First-principles data

compound; space group; system; functional; volume [Å³ per atom]; experiment
Pd7ZnSe16O40; P-1, triclinic; -; HSE06+D3; 14; -
Fe7Tc2; P-3m1, trigonal; -; DFT (r2SCAN); 12; -
AgLi3; Fm-3m, cubic; -; DFT (r2SCAN); 17; -
NiMnAs; P-62m, hexagonal; -; DFT (r2SCAN); 14; -
InNaBr4; P212121, orthorhombic; -; r²SCAN+rVV10; 31; volume 32.80 Å³/atom (diffraction)
La5PbTe4; I4/m, tetragonal; -; r²SCAN+rVV10; 34; -
BiSb2Te3; P-3m1, trigonal; -; DFT (r2SCAN); 35; -
Zn2SnGeSb4; I-4; -; hybrid DFT (HSE06); 30; -
Al2CoHf; Cmcm, orthorhombic; -; DFT (r2SCAN); 15; -
TaTl3Se2S2; Fmm2, orthorhombic; -; HSE06+D3; 28; -
Hg2Mg2Te3Se; C2, monoclinic; -; r²SCAN+rVV10; 32; -
CuY3Ge3; Imm2, orthorhombic; -; DFT (r2SCAN); 22; -
Cd2SrCl6; P-31m, trigonal; -; r²SCAN+rVV10; 27; -
In3Ca5; I4/mcm, tetragonal; -; DFT (r2SCAN); 33; -
NbScCN; R3m, rhombohedral; -; DFT (r2SCAN); 11; -
TmIr; Pm-3m; -; DFT (r2SCAN); 19; volume 18.85 Å³/atom (diffraction)
In2Mg2Te5; P-3m1, trigonal; -; DFT (r2SCAN); 33; -
Ga15Cu32Sc16N; Im-3m, cubic; -; DFT (PBEsol); 14; -
In5As3Se3; Cm; -; r²SCANh; 29; -
Be3As2; Ia-3, cubic; non-spin-polarized; r²SCAN+rVV10; 15; -
beta-tin Ge; I41/amd; no spin; DFT (r2SCAN); 19; Ge (Fd-3m): volume 22.64 Å³/atom (298 K, diffraction)
Hf5Ge4; Pnma; -; OFR2; 18; -
NbHf4ScSi4; P4/m, tetragonal; -; DFT (r2SCAN); 18; -
CuPdS2; P42/mmc; -; DFT (r2SCAN); 18; -